Calculated properties

We ran DFT-PBEsol on TiSnBa₂O₆ [Amm2] (uniaxial strain ε = +1% along [001]) and found that its lattice parameter along the a axis is 8.012 Å, its unit cell dimension b is 5.764 Å, its lattice parameter c is 5.850 Å, its density is 6.603 g/cm³, its average nearest-neighbor distance is 2.118 Å and its shortest Sn–X distance (X in the first shell) is 2.049 Å.
When ScRhLi₂O₄ [P3̄m1] is calculated with DFT-PBEsol, the lattice parameter along the a axis is 3.166 Å, the lattice parameter c is 11.05 Å, the density is 3.906 g/cm³, the average nearest-neighbor distance is 1.846 Å, the shortest O–X distance (X in the first shell) is 1.766 Å and the largest O–ligand distance in the first coordination shell is 1.769 Å.
Experiment gives CoO2 (P-3m1) a = 2.822, c = 4.29 Å (powder, in situ X-ray diffraction). We ran rev-vdW-DF2 on CdI2-type CoO₂ and found that its lattice parameter along the a axis is 2.806 Å, its lattice parameter c is 4.183 Å, its density is 5.295 g/cm³ and its average nearest-neighbor distance is 1.867 Å.
Experimentally, unstrained WN (hexagonal, P-6m2) has a density of 15940 kg/m³. Experimentally, unstrained WN (simple hexagonal, P-6m2) has a = 2.893, c = 2.826 Å (298 K). When WC-type WN (under biaxial strain of +2% in the (0001) plane) is calculated with DFT-PBE, the lattice parameter along the a axis is 2.925 Å, the lattice parameter c is 2.870 Å, the density is 15.46 g/cm³, the average nearest-neighbor distance is 2.216 Å, the shortest W–X distance (X in the first shell) is 2.216 Å and the largest W–ligand distance in the first coordination shell is 2.216 Å.
When VCrSe₄ [Imma] (at a pressure of 2 GPa) is calculated with DFT-PBE, the lattice parameter along the a axis is 6.753 Å, the unit cell dimension b is 7.240 Å, the lattice parameter c is 9.712 Å, the density is 5.859 g/cm³ and the average nearest-neighbor distance is 2.484 Å.
We ran DFT-PBEsol on a nanosheet of In₈Te₄Se₃S and found that its lattice parameter along the a axis is 8.251 Å, its average nearest-neighbor distance is 2.704 Å, its thickness d from the bottommost to the topmost atom is 5.470 Å, its shortest In–X distance (X in the first shell) is 2.572 Å and its largest In–ligand distance in the first coordination shell is 2.803 Å.
When Cu₇MnSb₄ [Amm2] (uniaxial strain ε = -2% along [001]) is calculated with DFT-PBE, the lattice parameter along the a axis is 4.065 Å, the unit cell dimension b is 8.117 Å, the lattice parameter c is 12.17 Å, the density is 8.159 g/cm³, the average nearest-neighbor distance is 2.609 Å and the shortest Mn–X distance (X in the first shell) is 2.597 Å.
We ran DFT-r2SCAN on AlBiTi₂O₆ [P4/mmm] (at a pressure of 5 GPa) and found that its lattice parameter along the a axis is 3.872 Å, its lattice parameter c is 7.746 Å, its density is 6.114 g/cm³, its average nearest-neighbor distance is 2.083 Å, its shortest Ti–X distance (X in the first shell) is 1.906 Å and its largest Ti–ligand distance in the first coordination shell is 1.967 Å.